Computed values

We ran r²SCAN on orthorhombic Sn$_{4}$PdRhBa$_{2}$ (Amm2, No. 38) ((100) plane strained biaxially by -1.5%) and found that its a-axis length is 7.882 Å, its lattice parameter b is 4.343 Å, its cell parameter along the c axis is 12.58 Å, its mass per unit volume is 7.393 g/cm3, its average nearest-neighbour interatomic distance is 2.920 Å and its distance from palladium to the closest atom in its first coordination shell is 2.774 Å.

When InPO (C2/m) is calculated with HSE06+D3(BJ), the calculated E$_{g}$ (direct) is 1.919 eV.

When orthorhombic ScHSSe (Cmc2$_{1}$, No. 36) ((010) plane strained biaxially by +3%) is calculated with MN15-L, the harmonic average of the effective mass of holes over crystal directions is 0.735 mₑ and the median ħω of optical transitions is 5.774 eV.

We ran SevenNet-l3i5 (machine-learned potential) on hexagonal AlIrZr (P$\bar{6}$2m, No. 189) and found that its G$_{VRH}$ is 17.85 GPa, its E$_{Hill}$ is 51.44 GPa, its elastic constant C$_{11}$ is 210.2 GPa, its elastic constant C$_{12}$ is 166.8 GPa, its elastic constant C$_{13}$ is 148.2 GPa and its elastic constant C$_{33}$ is 133.4 GPa.

Measurements on unstrained TiPdGe (P-62m) find a volume of 15.52 Å³/atom (293 K, diffraction). We ran HSE on TiPdGe (P-62m) (+2% uniaxial strain along [1-100]) and found that its atomic volume is 16 Å³/atom.

When hexagonal ScPO$_{4}$ (P6$_{2}$22, No. 180) (using the AlPO$_{4}$ cell parameters) is calculated with DD-RSH-CAM, the calculated E$_{g}$ (direct) is 9.661 eV.

When tetragonal FeRuCaGe$_{2}$ (I$\bar{4}$m2, No. 119) is calculated with GGA-PBEsol, the mass per unit volume is 6.713 g/cm3, the average nearest-neighbour interatomic distance is 2.547 Å, the a-axis length is 4.011 Å, the cell parameter along the c axis is 10.52 Å and the average distance from the Ru site to its 4 nearest neighbors is 2.402 Å.

When HfNi7 (P-6m2) is calculated with vdW-DF2, the magnetization M is 0.1 μB per atom.

In experiments on unstrained CrSi2 (P6422), the highest zone-centre phonon is 456 cm⁻¹ (single crystal, 295 K, circularly polarised Raman). We ran SevenNet-l3i5 (machine-learned potential) on hexagonal CrSi$_{2}$ (-0.5% [0001] uniaxial strain) (remark: without LO-TO splitting) and found that its top zone-centre optical mode is 394 cm^-1.

When monoclinic MnPSe$_{4}$ (C2/m, No. 12) is calculated with HSE, the magnetization M is 0.5 μB per atom.

We ran GGA-PBEsol on C$_3$NbTi$_2$W (Cm) (+1.2% biaxial strain in the (001) plane) and found that its atomic volume is 12 Å³/atom.

When PtTl2F6 (P-3m1) (+3% uniaxial strain along [1-100]) is calculated with r²SCANh, the calculated VBM–CBM gap is 3.5 eV.

When monoclinic Cr$_{2}$VTiN$_{4}$ (P2/m, No. 10) is calculated with GGA-PBEsol (remark: doubtful: it relaxed to a cell whose proportions differ from the given one's by over 8%), the formation energy per atom is -1.1 eV/atom.

We ran GW (G0W0 from PBE) on tetragonal AlBN$_{2}$ (P$\bar{4}$m2, No. 115) and found that its calculated VBM–CBM gap is 4.0 eV.

When orthorhombic Cu$_{2}$MgCa$_{2}$ (Immm, No. 71) is calculated with HSE, the calculated VBM–CBM gap is 0.0 eV.

When orthorhombic Al$_{2}$PtCo$_{3}$Cu$_{2}$ (Pmmm, No. 47) (using the Ir$_{2}$Co$_{3}$PtAl$_{2}$ cell parameters) is calculated with HSE, the density of electronic states g(E) within roughly 0.2 eV on either side of the Fermi level is 0.366 states/eV per atom, the spin polarization near the Fermi level is -26.14 % and the max. atomic spin moment m$_{s}$ is 2.015 μB.

We ran r²SCAN+rVV10 on cubic PdRuCr$_{6}$ (Pm$\bar{3}$, No. 200) and found that its density of electronic states g(E) within roughly 0.2 eV on either side of the Fermi level is 1.110 states/eV per atom.

When tetragonal Mo$_{2}$Ru$_{2}$Si$_{3}$Ge (P4mm, No. 99) is calculated with vdW-DF-cx (remark: doubtful: it includes the strain energy of another functional's geometry), the formation energy per atom is -0.3 eV/atom.

We ran HSE on Ba2Ca2Zn2AsPBi2 (Cm) (at 1.5 GPa) and found that its calculated VBM–CBM gap is 0.7 eV.

When PdNb2O6 (C2/m) is calculated with r²SCAN (remark: doubtful), the harmonic average of the effective mass of holes over crystal directions is 2.069 mₑ.

We ran GGA-PBEsol on orthorhombic AuYOS (Cmme, No. 67) ((001) plane strained biaxially by -1%) and found that its atomic volume is 17 Å³/atom.

When monoclinic In$_{2}$Ag$_{4}$Ca$_{3}$ (C2/m, No. 12) (-2.4% [100] uniaxial strain) is calculated with SevenNet-l3i5 (machine-learned potential), the E$_{strained}$ − E$_{unstrained}$ is 1.799 meV per atom and the uniaxial stress (tension positive) is -0.977 GPa.

When cubic Pt$_{6}$V$_{2}$B (Fm$\bar{3}$m, No. 225) is calculated with LDA, the density of electronic states g(E) within roughly 0.2 eV on either side of the Fermi level is 1.018 states/eV per atom, the spin polarization near the Fermi level is 96.17 % and the max. atomic spin moment m$_{s}$ is 2.268 μB.

When orthorhombic Ru$_{3}$ZrN$_{4}$ (Cmmm, No. 65) (P = 12 GPa) is calculated with r²SCAN, the density of electronic states g(E) within roughly 0.2 eV on either side of the Fermi level is 0.827 states/eV per atom.